Computed values

compound; space group; system; method; remark; result; lab value
LaHfSbO6; #149; -; HSE06; -; calculated energy gap 5.20 eV; -
BaGeTeO6; #188; -; r2SCAN; without LO-TO splitting; highest optical phonon frequency at Γ 734 cm-1; -
AgAu3In4Te8; #1; -; r2SCAN+rVV10; -; enthalpy of formation -0.26 eV per atom; -
low-temperature orthorhombic La2NiO4; -; -; r2SCAN+U; without LO-TO splitting; highest optical phonon frequency at Γ 691 cm-1; -
rhombohedral GdOF; -; -; an estimate of Ce³⁺'s light (PBEsol ΔSCF and a learned potential's force constants, scaled to measurement); -; estimated photon energy of 5d → 4f emission from trivalent cerium 3.40 eV; -
ordered In0.125Ga0.875As; #216; -; r2SCAN; -; "G 44 GPa; modulus of elasticity in tension 109 GPa"; -
Sc2SiTe; #166; neutral Te-site vacancy, tellurium-rich environment; r2SCAN+rVV10; -; formation enthalpy 3.73 eV; -
CuTiO3; #2; -; r2SCAN+U; -; net magnetic moment μ 0.00 μB per atom; -
(001) AgAu5Ga surface; #123; -; RPA, on RPBE's structures; -; RPA adsorption energy of CO -0.06 eV; -
Sr3Co2O6; #167; -; r2SCAN; the magnetic order is undecided; net magnetic moment μ 0.00 μB per atom; saturation moment per atom 0.4091 μB (powder, in a saturating field, SQUID magnetometry)
CaCu2Ga2; #129; -; r2SCAN; -; compression modulus 79 GPa; -
ordered Ba0.875Sr0.125CaLaBiO6; #22; -; r2SCANh; -; net magnetic moment μ 0.00 μB per atom; -
Cu16Cd7MnSi8S32; Cm; (110) surface; r2SCAN; -; surface energy σ 0.34 J/m²; -
(10-6) Cs2AsTe3 surface; #14; -; r2SCAN+rVV10; -; surface energy σ 0.27 J/m²; -
HfZr2N4; Cmcm; (001) surface, another cut; r2SCAN; may be polar; surface energy σ 1.69 J/m²; -
beta-FeP4; #15; Al interstitial defect; a hydrogen-like model (on r2SCAN's band mass); a hydrogen-like estimate; donor level below the CBM 0.03 eV; -